Computed values

Y2RhGe (space group Amm2) (on the lattice of Y2AuGe) was studied in DFT-PBEsol, where its lowest zone-center optical phonon frequency (negative if imaginary) equals 78.37 cm^-1.
Within MACE-MPA-0+D3(BJ) (machine-learned potential), 2-MnP4 (space group P-1) (+2% biaxial strain in the (010) plane, other dimensions held) is found to have a strain energy of 14.68 meV/atom and an average of the two in-plane principal stresses (tension taken as positive) of 8.029 GPa.
PdCo4Fe (space group P2/m) was studied in PET-OMat-S (machine-learned potential), where its G_Hill equals 80.49 GPa, its Hill Young's modulus EH equals 197.4 GPa, its polycrystalline Poisson's ratio ν (Hill average) equals 0.226, its longitudinal acoustic velocity (polycrystalline average) equals 4.954 km/s, its vt (polycrystal) equals 2.947 km/s and its Debye temperature (elastic) equals 425.7 K.
Cd4MgSe5 (space group R3m) (+1.2% biaxial strain in the (0001) plane) was studied in vdW-DF-cx, where its calculated bandgap equals 0.69 eV.
Within DFT (r2SCAN), Ga3NO3 (space group R-3m) is found to have a ΔEf of -1.63 eV atom⁻¹.
Within DFT-PBEsol, Rb4SeTe (space group R-3m) (-3.6% biaxial strain in the (11-20) plane, other dimensions held) is found to have a static εr of 5.6.
Within PET-OMAD-S (machine-learned potential), Ga5In2N7 (space group I-4m2) is found to have a bulk modulus B of 163 GPa.
Within M05-2X, Sb3GaSe2S2Te2 (space group Cm) is found to have a calculated min. direct gap of 3.072 eV.
Sc2Zn3Ge (space group R-3m) was studied in DFT-PBEsol (remark: without LO-TO splitting), where its top zone-centre optical mode equals 285 cm^-1.
AuAg2Li3At6 (space group P31m) was studied in rev-vdW-DF2, where its calculated bandgap equals 0.81 eV.
NaRb2P (space group P6_3/mmc) (+0.75% biaxial strain in the (0001) plane) was studied in DFT (r2SCAN), where its calculated bandgap equals 0.64 eV.
As measured, MgI2 (P-3m1) has a volume of 34.18 Å³/atom (150 K, diffraction). Within r2SCAN+D3(BJ), MgI2 (magnesium iodide) (space group P6_3mc) is found to have a cell volume per atom of 34.3 Å³/atom.
Within DFT (LDA), NaS2F2 (space group C2/m) (remark: without LO-TO splitting) is found to have a top zone-centre optical mode of 749 cm^-1.
Within DFT-PBEsol, Hg2Cd3MgS6 (space group P3m1) (+0.8% uniaxial strain along [11-20]) is found to have a strain energy of 0.233 meV/atom and a uniaxial stress (tension positive) of 0.381 GPa.
In2BiP (space group P-4m2) was studied in DFT (r2SCAN), where its cell volume per atom equals 31.6 Å³/atom.
Bi3Rh4Nb4Sb (space group P-43m) was studied in DFT-PBEsol, where its cell volume per atom equals 20.2 Å³/atom.
Within DFT-PBEsol, Bi4Rh4Se3S (space group R3) (+1.6% uniaxial strain along [11-20]) is found to have a lowest zone-center optical phonon frequency (negative if imaginary) of 74.84 cm^-1.
Within DFT (r2SCAN), GaPOTeSe2 (space group P1) is found to have a static εr of 8.8.
Al4PAs3 (space group P-4m2) was studied in DFT-PBEsol, where its cell volume per atom equals 22.3 Å³/atom.
Within DFT (r2SCAN), L12 TaRh3 (space group Pm-3m) (+1.2% uniaxial strain along [001]) is found to have a D(E) averaged from about 0.2 eV below to about 0.2 eV above EF of 0.492 states/eV per atom, an average Fermi velocity of 5.553 10⁵ m/s, a strain energy of 2.122 meV/atom and a uniaxial stress (tension positive) of 3.936 GPa.
Within GFN1-xTB (tight binding), Al2GaP3 (space group Imm2) (at 2 GPa) is found to have a cell volume per atom of 21.2 Å³/atom.
Within DFT-PBEsol, K2LiAlH6 (space group Fm-3m) (+0.8% biaxial strain in the (001) plane) is found to have a strain energy of 0.276 meV/atom and an average of the two in-plane principal stresses (tension taken as positive) of 0.475 GPa.
B4P3Sb (space group Amm2) (-0.75% uniaxial strain along [100]) was studied in PBE0, where its calculated bandgap equals 1.71 eV.
Within DFT (r2SCAN), Sr4N2HBr (space group R-3m) is found to have a ΔEf of -1.17 eV atom⁻¹.